Ge5Si10C [P3m1]
functional: PBEsol
formation energy: 0.17 eV atom⁻¹

CuIrMoW [#25], -1% strain applied along the [010] axis
functional: r²SCAN
lattice constant a: 2.735 Å
b-axis length: 4.329 Å
unit-cell parameter c: 4.828 Å
density ρ: 15.56 g/cc
average nearest-neighbor distance ⟨dNN⟩: 2.676 Å
shortest Mo–neighbor distance in the first coordination shell: 2.676 Å

Zn2N [P42/mnm], on the lattice of Co2N
functional: r²SCAN
DOS within ~0.2 eV of EF: 0.396 states/eV per atom

GaRu8 [#139]
functional: r2SCAN+rVV10
DOS within ~0.2 eV of EF: 0.766 states/eV per atom

Re2Ti2S7Te [#6], lattice fixed to that of W2Re2S7Te
functional: rev-vdW-DF2
DOS within ~0.4 eV of EF: 0.356 states/eV per atom

Sc4AuAg2In [R-3m]
functional: PET-OMAD-S (machine-learned potential)
atomic volume: 19.8 Å³ per atom

Zn2InPN4 [I-4]
functional: LDA+U
calculated smallest direct gap: 2.028 eV

NiVSi [#189]
functional: r²SCAN
remark: not the ground state
density ρ: 6.261 g/cc
average nearest-neighbor distance ⟨dNN⟩: 2.349 Å
lattice constant a: 5.861 Å
unit-cell parameter c: 3.683 Å
minimum distance from Ni to any other atom: 2.260 Å

Hf2CoCu3Al2 [P3m1], -0.8% uniaxial strain along [11-20]
functional: r²SCAN
DOS within ~0.2 eV of EF: 0.480 states/eV per atom
total energy per atom referenced to zero strain: 0.616 meV atom⁻¹
σ (uniaxial, tension positive): -1.703 GPa

Cd2SSe [P3m1]
functional: PET-OMAD-S (machine-learned potential)
atomic volume: 26.4 Å³ per atom

Zn3Fe2Ce [#191]
functional: PET-OMat-S (machine-learned potential)
atomic volume: 16.1 Å³ per atom

delafossite silver indium oxide
functional: r²SCAN
lattice constant a: 3.290 Å
unit-cell parameter c: 18.96 Å
density ρ: 7.138 g/cc
average nearest-neighbor distance ⟨dNN⟩: 2.108 Å
shortest Ag–neighbor distance in the first coordination shell: 2.082 Å
first-shell Ag bond distance (max.): 2.082 Å
measured: a = 3.276, c = 18.875 Å (3-layer polytype, powder X-ray diffraction)

AlMn4C2As [#187], ferromagnetic
functional: GAM
remark: doubtful: it relaxed to a cell whose proportions differ from the given one's by over 8%
formation energy: 0.22 eV atom⁻¹

SrAu2SnSe4 [I222], at 4 GPa
functional: r²SCAN
lattice constant a: 6.756 Å
b-axis length: 7.628 Å
unit-cell parameter c: 7.959 Å
density ρ: 7.417 g/cc
average nearest-neighbor distance ⟨dNN⟩: 2.538 Å
shortest Sr–neighbor distance in the first coordination shell: 3.133 Å

Nb2Ta5 [#139]
functional: LDA
calculated bandgap: 0.00 eV

chalcopyrite silver aluminium diselenide [#122], +1% strain applied along the [001] axis
functional: r²SCAN
onset energy of strong light absorption (abs. coeff. 10/μm): 3.281 eV
reflectivity at 589 nm: 21.79 %
optical constant n at 589 nm: 2.746
imaginary refractive index (589 nm): 0.113
optical constant n at 193 nm: 2.507
imaginary refractive index (193 nm): 1.611
measured: unstrained AgAlSe2 (chalcopyrite, I-42d): refractive index = 2.47